Simulation summary

We ran DFT (PBE) on the barium titanium zirconium oxide Ba$_3$Ti$_2$ZrO$_9$ (space group Cmmm) (-1.6% biaxial strain parallel to (001)) and found that its mean electron effective mass is 0.66 electron masses. We ran DFT (PBEsol) on rutile GeO2 (space group P42/mnm) (at 10 GPa) and found that its lattice constant a is 4.354 Å, its lattice constant c is 2.867 Å, its density is 6.394 g/cm³, its mean distance to the nearest neighbour is 1.870 Å, its shortest distance from Ge to its first shell of neighbours is 1.870 Å and its longest distance from Ge to its first shell of neighbours is 1.878 Å. In experiments on GeO2 (P42/mnm) at ambient pressure, a = 4.407, c = 2.862 Å (diffraction). In experiments on GeO2 (α, tetragonal, P42/mnm) at ambient pressure, the density is 6.239 g/cm³ (293 K). When a sheet of SnGeS2Se2 (+2% uniaxial strain along a shortest lattice vector, other dimensions held) is calculated with MS2, the electron affinity is 5.64 eV. When Ge$_3$Si$_3$N$_8$ (space group P$\bar{6}$) (-2.25% biaxial strain in (0001), no Poisson relaxation) is calculated with DFT (PBE), the mean electron effective mass is 0.40 electron masses. When MoCoCdAl$_9$ intermetallic (space group P$\bar{6}$m2) is calculated with DFT (PBE) (remark: doubtful), the lattice constant a is 8.707 Å, the lattice constant c is 3.031 Å, the density is 4.256 g/cm³ and the mean distance to the nearest neighbour is 2.612 Å. We ran WC on the barium tin oxide Ba$_2$SnO$_4$ (space group I4/mmm) (constrained to the Ba$_2$PbO$_4$ lattice) and found that its calculated band gap is 2.24 eV. When ZrHfCN (space group R3m) is calculated with DFT-LDA, the volume is 11.8 Å³ per atom. When the tin oxide SnO (space group Pmn2$_1$) is calculated with r2SCAN meta-GGA (remark: doubtful: it includes the strain energy of another functional's geometry), the energy relative to the Cmc21 structure is -63.93 meV/atom.